Compound, Space group, System, Method, Remark, Result, measured
V4W3Ta2, #164, -, AM05, -, average volume per atom 14.7 Å3/atom, -
ordered W0.25Mo0.75Te2, #44, +3% biaxial strain in the (010) plane, r2SCAN+rVV10, -, longest Mo bond length in the first coordination shell 2.747 Å; strain perpendicular to the (010) plane -1.439 %, -
Ga3AlSb4, Amm2, +1.2% uniaxial strain along [001], DFT-PBEsol, -, "strain energy 0.744 meV/atom; uniaxial stress (+ tensile, − compressive) 0.701 GPa", -
HfHgF6, #148, -, SevenNet-0+D3(BJ) (machine-learned potential), doubtful: it relaxed to a cell whose proportions differ from the given one's by over 8%, incompressibility 16 GPa, -
Hg2CdTe3, #36, -, SevenNet-l3i5 (machine-learned potential), -, VRH shear modulus G 11.41 GPa; Young's modulus (Voigt–Reuss–Hill average) 30.77 GPa; maximum zone-centre vibrational frequency of the computational cell 134.8 1/cm; CdTe–HgTe mixing energy (P63mc endmembers as reference) 3.194 meV/atom; Poisson's ratio from the Hill-averaged bulk and shear moduli 0.349; longitudinal acoustic velocity (polycrystalline average) 2.703 km/s, -
stannite SnMnCu2S4, #121, "+1.5% biaxial strain in the (110) plane, other dimensions held", DFT-r2SCAN, -, min. optical phonon freq. at Γ (imag. as negative) 73.33 1/cm, -
ordered Sc0.5In0.25Al0.25N, #160, +2.25% biaxial strain in the (0001) plane, DFT-PBEsol, -, average volume per atom 11.2 Å3/atom, -
HfLu2MgO6, #148, -, PET-OMAD-S+D3(BJ) (machine-learned potential), -, VRH shear modulus G 89.33 GPa; Young's modulus (Voigt–Reuss–Hill average) 224.1 GPa; C11 309.9 GPa; C12 137.9 GPa; C13 54.03 GPa; C33 274.8 GPa, -
SrBaH3Br, #12, -, DFT-r2SCAN, -, average distance from Ba to its 7 nearest neighbors 2.722 Å; average distance from Sr to its 7 nearest neighbors 2.629 Å, -
Ga3Zn3Pd2AgSr3, #8, -, DFT-PBEsol, doubtful: it relaxed to a cell whose proportions differ from the given one's by over 8%, average DOS within approximately ±0.4 eV of the Fermi level 0.484 states/eV per atom; VRH shear modulus G 18.38 GPa; Young's modulus (Voigt–Reuss–Hill average) 49.62 GPa; maximum zone-centre vibrational frequency of the computational cell 220.1 1/cm; SrPdZnGa–SrAgZnGa mixing energy (R3m endmembers as reference) 5.861 meV/atom; Poisson's ratio from the Hill-averaged bulk and shear moduli 0.350, -
K2SrSnS4, I-42m, -1.5% biaxial strain in the (001) plane, DFT-r2SCAN, -, strain perpendicular to the (001) plane 0.416 %, -
PbHgCu2S4, #121, at 1 GPa, DFT-HSE06, without LO-TO splitting, highest optical phonon frequency at Γ 324 1/cm, -
WGeSi, #123, -, vdW-DF2, -, C33 311.4 GPa; C44 127.3 GPa; Poisson's ratio from the Hill-averaged bulk and shear moduli 0.169; longitudinal acoustic velocity (polycrystalline average) 5.536 km/s; transverse acoustic velocity v_T in polycrystalline form 3.495 km/s; Θ_D (elastic) 457.3 K, -
orthorhombic OsB2, -, -2% biaxial strain in the (001) plane, TPSS, -, average volume per atom 8.9 Å3/atom, unstrained OsB2 (Pmmn): volume 9.18 Å³/atom (diffraction)
SnC2N4, #224, -, DFT-HSE06, -, E_form 0.39 eV per atom, -
Sc3Ti3Ru2Al4, I4/mmm, -, DFT-HSE06, without LO-TO splitting, highest optical phonon frequency at Γ 368 1/cm, -